First-principles data

When KInBa₂Br₆ [R3] is calculated with HSE06, the V/N is 43.5 Å3/atom.
When C16H8N2 [P-1] (at 3 GPa) is calculated with r2SCAN+D3(BJ), the V/N is 8.8 Å3/atom. As measured, C16H8N2 (P-1) at ambient pressure has a volume of 10.40 Å³/atom (293 K, diffraction).